Benchmark for Sr2ErRuO6 (P21/c)

Volume: calculated: r2SCAN 13.5 Å³/atom; PBE 13.79 Å³/atom | experiment: 13.48 Å³/atom (diffraction); 13.54 Å³/atom (diffraction)